First-principles data

ordered InP₀.₈As₀.₂ (I4̄m2) / LAK / CBM effective mass: 0.08 m₀
ordered Mg₀.₅Zn₀.₅O (P3m1), under 6 GPa / DFT-PBEsol / lowest Γ-point phonon frequency excluding acoustic modes (imaginary reported as negative): 130.1 cm-1 / direction-averaged optical dielectric constant: 3.743
tantalum niobium oxide TaNbO₅ (Pmm2), +2.25% [100]/[001] shear strain / DFT-r2SCAN / theoretical Eg: 2.4 eV
zirconium titanium nitride ZrTi₂N₃ (I4/mmm) / DFT (LDA) / mean density of states in a window of roughly ±0.2 eV centred on EF: 0.369 states/eV per atom
barium titanium tin oxide Ba₂TiSnO₆ (P4/mmm), +1% biaxial strain in (001), no Poisson relaxation / CHGNet 0.3.0+D3(BJ) (machine-learned potential) / E_strain: 3.009 meV atom⁻¹ / average of the two in-plane principal stresses (tension taken as positive): 3.422 GPa
Hf₄Zr₃C₃N₄ (I4mm) / PET-MAD-S 1.6 (machine-learned potential) / formation enthalpy: -1.6 eV per atom
gadolinium copper phosphide GdCu₁₀P₄ (C2/m) / PBE+U / total magnetic moment per atom: 0.5 μ_B/atom
cubic ZrO2 (Fm-3m) / vdW-DF-C09 / theoretical Eg: 3.3 eV [experimental value: band gap 5.8 eV (cubic fluorite, indirect)]
Pt-Bi compound Pt₃Bi₂ (P3̄m1) / DFT-PBE / mean density of states in a window of roughly ±0.2 eV centred on EF: 0.553 states/eV per atom
chromium silicide CrSi₂ (I4/mmm) / DFT-r2SCAN / modulus of rigidity (Hill average): 191.1 GPa / Hill-averaged Young's modulus: 443.4 GPa / E − E(P6422): -20.06 meV atom⁻¹ / νH: 0.160 / isotropic aggregate VP: 9.570 km s⁻¹ / S-wave velocity of the polycrystalline material: 6.089 km s⁻¹ [experimental value: CrSi2 (P6222): shear modulus 147 GPa, Young's modulus 347 GPa, Poisson's ratio 0.18]
CsH2PO4 (P21/m), -3% uniaxial strain along [001] / AM05 / volume per atom: 14 Å³ per atom [experimental value: unstrained CsH2PO4 (P21/m): volume 14.67 Å³/atom (diffraction)]
ordered Ga₀.₇₅Al₀.₂₅P₀.₇₅As₀.₂₅ (Cm), (001) biaxial strain, ε = +1.6% / DFT-PBE / volume per atom: 22 Å³ per atom
1T-TiTe₂ / PBE+D3(BJ) / mean density of states in a window of roughly ±0.2 eV centred on EF: 0.474 states/eV per atom / average Fermi velocity: 4.580 10⁵ m/s
ordered SnS₁.₇₅Se₀.₂₅ (P3m1), under uniaxial strain of +3% in the [0001] direction / PBE+D3(BJ) / unit-cell edge length a: 3.680 Å / lattice parameter c: 24.07 Å / D_calc: 4.577 g/cm3 / mean nearest-neighbour (NN) spacing: 2.597 Å / d_min(Se–first shell): 2.687 Å / largest Se–ligand distance in the first coordination shell: 2.687 Å
Cu₄SbCo₃O₈ (R3̄m) / PBE+U / unit-cell edge length a: 6.257 Å / lattice parameter c: 17.24 Å
ordered Cd₀.₅Mg₀.₅Ga₂O₄ (F4̄3m), (001) biaxial strain, ε = -2% / HSE06@PBE / theoretical minimum direct band gap: 3.917 eV
A15 Ti₃Ir (Pm3̄n), (111) biaxial strain, ε = -1% / DFT-PBE / volume per atom: 16 Å³ per atom [experimental value: unstrained Ti3Ir (Pm-3n): volume 15.64 Å³/atom (diffraction)]
tantalum nitride TaN (P6₃/mmc) / DFT-PBEsol (remark: without LO-TO splitting) / top zone-centre optical mode: 598 cm-1
Ta-Ti-Al compound TaTiAl₂ (I4/mmm) / DFT-PBE / formation enthalpy: -0.3 eV per atom
ordered Sn₀.₅Si₁.₅GeC (Pmm2), (100) biaxial strain, ε = +1.2% / PBE+D3 / mean density of states in a window of roughly ±0.2 eV centred on EF: 0.230 states/eV per atom
tetragonal BaO₂ / DFT-PBE / volume per atom: 17 Å³ per atom [experimental value: volume 16.52 Å³/atom (diffraction)]
vanadium tin selenide VSnSe₄ (P2/m) / PBE+D3(BJ) / formation enthalpy: -0.4 eV per atom
TiSiGe (Pnma), at the lattice parameters of TiNiGe / DFT-PBE / mean density of states in a window of roughly ±0.4 eV centred on EF: 0.421 states/eV per atom
palladium nickel silicide PdNiSi₂ (P2₁), under uniaxial strain of -0.75% in the [001] direction / DFT-PBEsol / unit-cell edge length a: 4.505 Å / lattice parameter b: 4.843 Å / lattice parameter c: 4.630 Å / D_calc: 7.281 g/cm3 / mean nearest-neighbour (NN) spacing: 2.403 Å / d_min(Si–first shell): 2.395 Å